First-principles data

crystal, symmetry, system, method, remark, result, expt.
rhombohedral As₂Ge₃Se₆, R3̄m, -, r²SCAN+rVV10, -, heat of formation -0.13 eV/atom, -
rhombohedral Ca₂IP, R3̄m, -, "a photovoltaic cell's simulation (drift-diffusion, with HSE06's gap and AMSET on r²SCAN's bands)", -, solar cell efficiency 4.4 %; fill factor under solar illumination 84 %; I_sc per watt of incident sunlight 33 mA/W; Voc (solar illumination) 1.60 V, -
CdPdSeO6, P-31c, -, r²SCAN+rVV10, -, heat of formation -0.84 eV/atom, -
rhombohedral In₃S₆Sc, R3, -, r²SCANh, -, calculated band gap E_g 2.49 eV, -
orthorhombic BaN₈Si₆, Imm2, -, HSE06, -, calculated min. direct gap 4.93 eV, -
rhombohedral MgCN₂ (magnesium cyanamide), R3̄m, (011̄2) slab, r²SCAN, -, VBM depth below vacuum 5.67 eV, -
rhombohedral CrFe₃O₈Zn₂, R3̄m, -, r²SCAN+U, -, compression modulus 188 GPa, -
triclinic Ca₄Co₃NiO₂₄Si₈, P1, -, HSE06, -, calculated band gap E_g 4.75 eV, -
rhombohedral ordered Mg₀.₅Cd₀.₅O, R3̄m, -, r²SCAN, -, crystal density 6.27 g/cm³; energy relative to the most stable decomposition products 59 meV atom⁻¹; atomisation energy per atom 4.17 eV/atom, -
xenotime yttrium phosphate, -, -, r²SCAN, -, magnetization M 0.00 μB/atom, -
alpha-strontium aluminate, -, -, "diffusion Monte Carlo on cohesion (with LDA's fixed nodes, against r²SCAN)", -, diffusion Monte Carlo correction to the cohesive energy -0.06 eV/atom, -
Sr5Nb4O15, P-3c1, -, HSE06, -, calculated min. direct gap 4.50 eV; crystal density 5.48 g/cm³; energy relative to the most stable decomposition products -5 meV atom⁻¹, "band gap = 4.04 eV (powder, diffuse reflectance onset); Sr5Nb4O15 (phase not stated): density = 5.49 g/cm³ (from XRD lattice parameters)"
MnPt8, I4/mmm, -, r²SCAN, -, shear modulus G 84 GPa; Young modulus 226 GPa, -
trigonal Bi₂O₆Sr, P3̄1m, -, r²SCAN+rVV10, -, magnetization M 0.00 μB/atom, -
rhombohedral Pt₂S₃ (platinum sesquisulfide), R3̄m, (0001) slab, r²SCAN+rVV10, -, surface energy per unit area 0.21 J/m2, -
monoclinic FeMnP₂, P2₁/m, -, r²SCAN, -, heat of formation -0.49 eV/atom, -
Ca2Al3Si, R-3m, (02-21) surface, r²SCAN, -, surface energy per unit area 0.96 J/m2, -
tetragonal Ba₂O₇Si₂Zn, P4̄2₁m, -, r²SCAN, -, magnetization M 0.00 μB/atom, -
monoclinic BiO₂ (bismuth dioxide), C2/c, -, r²SCAN+rVV10, -, shear modulus G 52 GPa; Young modulus 132 GPa, -
Ti3S, Cmcm, -, r²SCAN, -, magnetization M 0.00 μB/atom, -
tetragonal Ca₅FSi₃, I4/mcm, -, r²SCAN, -, heat of formation -1.18 eV/atom, -
trigonal Ir₂LaO₆, P3̄1m, -, r²SCAN, -, magnetization M 0.00 μB/atom, -
hexagonal Be₂Mn, P6₃/mmc, -, r²SCAN, -, heat of formation -0.24 eV/atom, -
rhombohedral Sr₃(AsO₄)₂ (strontium arsenate), R3̄m, -, r²SCAN+rVV10, -, compression modulus 97 GPa, -
triclinic F₆PbRu, P1̄, -, r²SCAN, the magnetic order is undecided, magnetization M 0.25 μB/atom, -
monoclinic BaN₂ (barium pernitride), C2/c, -, GGA-PBEsol, -, heat of formation -0.67 eV/atom, "formation enthalpy = -172 kJ/mol, or -0.594 eV/atom"
L10 GaTi, -, (100) slab, r²SCAN, -, surface energy per unit area 1.91 J/m2, -
Lu2Mo4O15, P21/c, -, HSE06, -, calculated band gap E_g 4.77 eV, -
orthorhombic AlITe, Pnnm, (010) slab, r²SCAN, -, VBM depth below vacuum 6.24 eV, -
filled Re3B-type NPV₃, -, -, r²SCAN, -, heat of formation -1.05 eV/atom, -
chalcopyrite zinc silicon arsenide, I4̄2d, -, AMSET (on r²SCAN's bands), -, electron mobility (μ_e) of the cell's absorber 549.3 cm²/(V s); hole mobility in the cell 489.9 cm²/(V s), -
Cu3AsTe4, I-42m, -, r²SCAN+rVV10, -, magnetization M 0.00 μB/atom, -